DFT results

Formula & Symmetry & System & lab value & Theory & Remark & Result \\
\hline
Al2AsSb & P4/mmm & at 4 GPa & - & PET-OMAD-S (machine-learned potential) & - & lowest q = 0 optical phonon frequency ν_opt (minus sign if imaginary) -81.30 1/cm \\
C1 Ge1 Pb1 & P3m1, no. 156 & - & - & PET-OMAD-S (machine-learned potential) & - & lowest q = 0 optical phonon frequency ν_opt (minus sign if imaginary) 31.05 1/cm \\
alpha-LiGaO2 & - & +2.4% uniaxial strain along [11-20] & unstrained LiGaO2 (Pna21): electronic permittivity = 3.05 (along a), refractive index = 1.7617 (single crystal, at 620 nm, greatest principal value) & GGA-PBEsol & - & lowest q = 0 optical phonon frequency ν_opt (minus sign if imaginary) 187.2 1/cm; average high-frequency dielectric constant 3.764; n∞ (orientational average) 1.940 \\
Mg4Sn3SiN8 & P3m1 & - & - & GGA-PBE & - & lowest q = 0 optical phonon frequency ν_opt (minus sign if imaginary) 98.28 1/cm \\
Ca1 H4 Rb2 & I4/mmm, no. 139 & -3% biaxial strain in the (110) plane, other dimensions held & - & WC & - & lowest q = 0 optical phonon frequency ν_opt (minus sign if imaginary) 58.80 1/cm \\
wurtzite InAs & P63mc & +1% biaxial strain in the (0001) plane, other dimensions held & - & GFN1-xTB (tight binding) & - & lowest q = 0 optical phonon frequency ν_opt (minus sign if imaginary) 20.29 1/cm \\
Mo1 O6 W1 & P4mm, no. 99 & at 9 GPa & - & GGA-PBE & - & lowest q = 0 optical phonon frequency ν_opt (minus sign if imaginary) -602.4 1/cm \\
Si2 Ti1 Zr1 & P21/m, no. 11 & - & - & PET-OMat-S (machine-learned potential) & - & lowest q = 0 optical phonon frequency ν_opt (minus sign if imaginary) 162.2 1/cm \\
Ga1 In3 Mg2 O8 & R-3m, no. 166 & - & - & GGA-PBEsol & - & lowest q = 0 optical phonon frequency ν_opt (minus sign if imaginary) 85.13 1/cm \\
Al2 Cu1 Pt1 & Cm, no. 8 & - & - & SevenNet-0 (machine-learned potential) & - & lowest q = 0 optical phonon frequency ν_opt (minus sign if imaginary) 95.08 1/cm \\
Ga8 S2 Se3 Te3 & Pm, no. 6 & - & - & PET-OMAD-S+D3(BJ) (machine-learned potential) & - & lowest q = 0 optical phonon frequency ν_opt (minus sign if imaginary) 24.32 1/cm \\
alpha-MoSi2 & I4/mmm, no. 139 & - & - & optB88-vdW & - & lowest q = 0 optical phonon frequency ν_opt (minus sign if imaginary) 259.9 1/cm \\
Al1 Mg1 Na1 S3 & C2/c, no. 15 & - & - & MACE-MPA-0 (machine-learned potential) & - & lowest q = 0 optical phonon frequency ν_opt (minus sign if imaginary) -133.6 1/cm \\
Cu1 O1 & P42/mmc, no. 131 & +1% uniaxial strain along [110] & - & AM05 & - & lowest q = 0 optical phonon frequency ν_opt (minus sign if imaginary) 162.9 1/cm \\
Hf1 Se8 Zr3 & P-3m1, no. 164 & - & - & PBE+D3(BJ) & - & lowest q = 0 optical phonon frequency ν_opt (minus sign if imaginary) 60.36 1/cm \\
Al12 Cu1 Ru1 & Amm2, no. 38 & at 2.5 GPa & - & GGA-PBEsol & - & lowest q = 0 optical phonon frequency ν_opt (minus sign if imaginary) -35.86 1/cm \\
Hf1 N3 Ti1 Zr1 & P3m1, no. 156 & - & - & PET-OMAD-S (machine-learned potential) & - & lowest q = 0 optical phonon frequency ν_opt (minus sign if imaginary) 126.3 1/cm \\
cubic BAs & F-43m, no. 216 & +3.38% shear strain between [001] and [110] & - & PET-OMat-S (machine-learned potential) & - & lowest q = 0 optical phonon frequency ν_opt (minus sign if imaginary) 672.8 1/cm \\
B3 Ga1 N2 P2 & Pmm2, no. 25 & - & - & PBE+D3(BJ) & - & lowest q = 0 optical phonon frequency ν_opt (minus sign if imaginary) -175.6 1/cm \\
C4 Si3 Sn1 & P3m1, no. 156 & - & - & GGA-PBE & - & lowest q = 0 optical phonon frequency ν_opt (minus sign if imaginary) 115.8 1/cm; average high-frequency dielectric constant 7.805 \\
Hf1 O4 Ta1 & P21/c, no. 14 & - & - & MACE-MPA-0 (machine-learned potential) & - & lowest q = 0 optical phonon frequency ν_opt (minus sign if imaginary) 53.34 1/cm \\
Cd3 Pt1 Se3 Te1 & P4/mmm, no. 123 & - & - & PET-MAD-S 1.6 (machine-learned potential) & - & lowest q = 0 optical phonon frequency ν_opt (minus sign if imaginary) -53.17 1/cm \\
Be1 Se1 Te1 Zn1 & P3m1, no. 156 & - & - & WC & doubtful & lowest q = 0 optical phonon frequency ν_opt (minus sign if imaginary) 55.57 1/cm \\
Hg1 Mg5 Se2 Te4 & P3m1, no. 156 & - & - & GGA-PBE & - & lowest q = 0 optical phonon frequency ν_opt (minus sign if imaginary) 18.68 1/cm \\